Calculated properties

Compound  Space group  Functional  Plasma energy [eV]  √⟨v_F²⟩ [×10⁵ m/s]  ρλ [×10⁻¹⁶ Ω m²]  Lowest free-carrier plasma energy [eV]  ħω_p (max) [eV]  ρ × λ (best axis) [×10⁻¹⁶ Ω m²]  experimental value
PuZn2P2  P-3m1  DFT-r2SCAN  1.11  2.24  97.9  0.82  1.23  81.3  -
Sc3CSe  P21/m  DFT-r2SCAN  1.51  1.93  44.1  1.23  1.81  30.2  -
ErPtGe2  Immm  DFT-r2SCAN  3.43  5.67  26.0  2.39  4.23  18.3  -
Y3Sc2Rh3  Cmcm  DFT-r2SCAN  2.13  2.43  29.8  1.62  2.37  25.1  -
MoAlSi  Fdd2  DFT-r2SCAN  3.38  3.43  15.5  2.97  3.67  13.4  -
Ta5VRh2  P-4m2  DFT-r2SCAN  3.60  4.42  17.3  3.56  3.62  17.1  -
LaAlSi  P-6m2  DFT-r2SCAN  2.38  4.64  44.7  2.27  2.43  42.6  LaAlSi (I41md): plasma energy 1.49 eV (single crystal, 295 K, infrared reflectivity)
K4AtO6  R-3c  DFT-r2SCAN  0.34  0.43  209  0.30  0.37  199  -